B1 KF | HSE06@PBE | calculated Eg^dir: 8.444 eV; vs observed: band gap 10.7 eV (rocksalt)
(11-20)-oriented hexagonal SrIn2P2 surface (P63/mmc), 4.1 Å thick | PBEsol | calculated Eg^dir: 0.591 eV
baddeleyite-type NbNO (P21/c), (010) surface, 5.0 Å film | r²SCAN | calculated Eg^dir: 1.208 eV; vs observed: NbNO (P21/c): band gap 2.1 eV (film)
AgPS3 (C2/m), (110) surface, 5.7 Å film | HSE06@PBE | EA: 3.75 eV
TiO2(B) (C2/m), (100) face, 17.5 Å thick | PBEsol | VBM depth below vacuum: 7.51 eV; vs observed: TiO2 (anatase, I41/amd): ionisation energy 7.3 eV (valence band maximum relative to vacuum)
(0001)-oriented 2H-Ag surface, 14.5 Å thick | PBE | electron work function: 4.42 eV; vs observed: Ag (Fm-3m): work function 4.6 eV
hexagonal RhNi (P-6m2) | LDA (VWN) | magnetization M: 0.66 μ_B/atom
β-Ga2O3 (C2/m), (100) surface, 18.2 Å film | RPBE | EA: 4.77 eV; vs observed: electron affinity 4 eV (single crystal, (100) face, photoemission spectroscopy)
orthorhombic Ti2CSi (Pmm2), neutral Ti vacancy defect (Vac_Ti) (12-fold site), (001) biaxial strain ε = +0.8% (indexed on the ordered crystal's axes), 32 atoms per cell | LDA | electronic density of states near the Fermi level (within about 0.4 eV): 0.660 states/eV per atom
Cd2SeTe (P3m1) | r²SCAN | calculated Eg^dir: 0.707 eV
tetragonal ScGa2AlN4 (P-42m) | GLLB-SC | calculated largest eigenvalue gap in the neighborhood of the Fermi level: 4.307 eV | calculated energy of the lowest unoccupied state relative to the highest occupied state: 4.307 eV
orthorhombic Sn2GeSi5 (Cmm2), neutral Si antisite on the Sn site (Si_Sn), 32-atom supercell, elemental reference states | r²SCAN | formation enthalpy: -0.28 eV
(11-20)-oriented trigonal LaLuO3 surface (P3m1), 7.5 Å thick | PBE+D3(BJ) | EA: 1.36 eV
NbMoN2 (P3m1), neutral Mo-on-Nb antisite (site 2 of 2), 32-atom cell | PBE | average nearest-neighbor outward relaxation at the defect site: -0.015 Å | maximum atomic displacement in the host lattice: 0.071 Å
9R-ZnS (R3m), (11-20) surface, 3.7 Å film | PBE | calculated Eg^dir: 3.388 eV; vs observed: bulk ZnS (sphalerite, F-43m): band gap 3.6 eV (at Γ)
(100)-oriented orthorhombic TaVP2 surface (Imm2), 6.4 Å thick | PBEsol | electronic density of states near the Fermi level (within about 0.2 eV): 0.806 states/eV per atom
cubic GeTe (Fm-3m), (100) surface, 18.0 Å film | LDA | EA: 4.05 eV; vs observed: GeTe (R3m): electron affinity 4.2 eV (2e+20 carriers per cm³, from Al-Al2O3-GeTe junction, tunnelling)
rhombohedral CoAg (R-3m) | PBE | electronic density of states near the Fermi level (within about 0.2 eV): 0.968 states/eV per atom | mean Fermi velocity ⟨vF⟩: 3.551 10⁵ m/s | spin polarization near EF: -70.50 % | maximum local spin moment: 1.867 Bohr magnetons
AuAlGa (F-43m) | PBEsol | electronic density of states near the Fermi level (within about 0.4 eV): 0.293 states/eV per atom | enthalpy of mixing ΔH_mix from the Fm-3m end members AuAl2 and AuGa2: 2.230 meV per atom
cubic LaH2 | r²SCAN | electronic density of states near the Fermi level (within about 0.4 eV): 0.299 states/eV per atom
tetragonal Ta8CoNi3 (P422) | PBE | V/N: 15.7 Å³/atom
monoclinic Cd2InGa3S8 (C2) | PET-MAD-S 1.6 (machine-learned potential) | bulk modulus B0: 40 GPa
hexagonal NiMoP2 (P63/mmc), substitutional Mn impurity at the Mo site (Mn_Mo), site fraction 1/8 | PBE | unit-cell parameter a: 3.346 Å | unit cell dimension c: 11.12 Å | ⟨d⟩ from the doped site to its 8 NNs: 2.489 Å | ΔV/V (per-atom volumes): -0.568 %
rhombohedral InGaSe2 (R3m), sheet, number of layers: 1 | PET-MAD-S 1.6+D3(BJ) (machine-learned potential) | cleavage energy Ecl: 0.30 J m⁻²
(100)-oriented tetragonal RbMoRuAs2 surface (I-4m2), 7.8 Å thick | PBE | E_surf: 1.07 J m⁻²
(110)-oriented tetragonal Fe5Co4Ni surface (P4/mmm), 4.0 Å thick | r²SCAN (remark: doubtful) | magnetization M: 2.29 μ_B/atom
(010)-oriented monoclinic GaAl3PSb3 surface (Cm), 8.5 Å thick | HSE06 | calculated Eg^dir: 1.758 eV
RuNiSi2 (P21) | PBEsol | E_f: -0.69 eV per atom
rhombohedral Sn4S7Se (R3m), neutral S interstitial (S_i), 24-atom supercell, elemental reference states | PBE+D3 (remark: doubtful: it includes the strain energy of another functional's geometry) | formation enthalpy: 0.89 eV
orthorhombic Na2MnCl4 (Pbam) | SevenNet-0 (machine-learned potential) | V/N: 23.2 Å³/atom; vs observed: volume 22.66 Å³/atom (diffraction)
(001)-oriented anatase-type ZrO2 surface, 5.3 Å thick | rigid-ion Morse (force field) | E_surf: 1.69 J m⁻²; vs observed: ZrO2 (phase not stated): mean surface energy 0.6 J/m²
(10-10)-oriented hexagonal Ge3Si surface (P63mc), hydrogen-terminated film, 10.4 Å thick | PBE | EA: 3.67 eV